Simulation summary

NiTa₂O₆ (nickel tantalate) in P4₂/mnm, no. 136 was studied in r²SCAN, where its enthalpy of formation equals -2.7 eV atom⁻¹.
Within revTPSS, C14 TaMn₂ is found to have an enthalpy of formation of -0.2 eV atom⁻¹. In experiments on it, the formation enthalpy is -43.51 kJ/mol (C14 Laves, MgZn2-type, high-temperature direct synthesis calorimetry).
perovskite strontium metagermanate (structure from r2SCAN relaxation) was studied in RPA, where its compression modulus equals 209 GPa. Measurements on it find a bulk modulus of 194 GPa (powder X-ray diffraction in a diamond anvil cell).
Within PBE+D3, wurtzite CdS in P63mc is found to have an isotropic modulus of rigidity of 15.7 GPa, an orientation-averaged Young's modulus of 43.2 GPa, an orientation-averaged Poisson's ratio of 0.377, an elastic stiffness constant C11 of 80.8 GPa, an elastic stiffness constant C12 of 51.0 GPa and an elastic stiffness constant C13 of 43.6 GPa. Experimentally, CdS (P63mc) has a shear modulus of 15 GPa, a Young's modulus of 42 GPa (hexagonal, 293 K, polycrystal average from single-crystal data), a Poisson's ratio of 0.364 (isotropic average of measured elastic constants), a C11 of 84.3 GPa (wurtzite), a C12 of 52.1 GPa (hexagonal (6mm), single crystal) and a C13 of 51 GPa.
CsCl-type HfCo was studied in r²SCAN0, where its volume per atom equals 17 Å^3/atom. Experimentally, it has a volume of 15.84 Å³/atom (diffraction).
Within HSE, chalcopyrite magnesium silicon diphosphide (structure from r2SCAN relaxation) is found to have a calculated smallest direct gap of 2.00 eV. Measurements on it find a band gap of 2.34 eV (chalcopyrite, UV-vis-NIR transmittance).
rhombohedral nickel subsulphide was studied in LAK, where its volume per atom equals 14 Å^3/atom. In the lab, it shows a volume of 13.60 Å³/atom (diffraction).
Within PBE+D3, cubic SrF2 in Fm-3m is found to have an isotropic modulus of rigidity of 32.7 GPa, an orientation-averaged Young's modulus of 84.5 GPa, an orientation-averaged Poisson's ratio of 0.293, an elastic stiffness constant C11 of 119 GPa, an elastic stiffness constant C12 of 42.3 GPa and an elastic stiffness constant C13 of 42.3 GPa. As measured, it has a shear modulus of 34.91 GPa (fluorite, 295 K, Hill average of single-crystal constants, ultrasonic pulse), a Young's modulus of 90 GPa, a Poisson's ratio of 0.288 (260 K, Hill average of single-crystal elastic constants), a C11 of 124.6 GPa (single crystal, 300 K) and a C12 of 43.05 GPa (fluorite, single crystal, 300 K, ultrasonic).
Within vdW-DF3-opt2, farringtonite Mg3(PO4)2 in P21/c is found to have an a of 5.104 Å, a lattice constant b of 8.242 Å, a c of 8.868 Å and a β angle of 121.12 °. As measured, it has a = 5.079 Å (298 K, powder XRD, on the paper's own axes).
Within r²SCAN, LiYF4 in I41/a is found to have an enthalpy of formation of -4.1 eV atom⁻¹.
Within PBE0, the strontium manganese arsenide SrMn₂As₂ in P3̄m1, no. 164 is found to have a Mn spin magnetic moment m_s of 4.33 Bohr magnetons. As measured, it has an ordered moment of 3.6 μB (trigonal CaAl2Si2-type, for Mn, neutron diffraction).
rock-salt rubidium iodide was studied in B3LYP, where its elastic stiffness constant C33 equals 20.1 GPa, its elastic stiffness constant C44 equals 3.3 GPa and its elastic stiffness constant C66 equals 3.3 GPa. When it is measured, the C44 is 2.92 GPa (NaCl structure, single crystal, 4.2 K, adiabatic).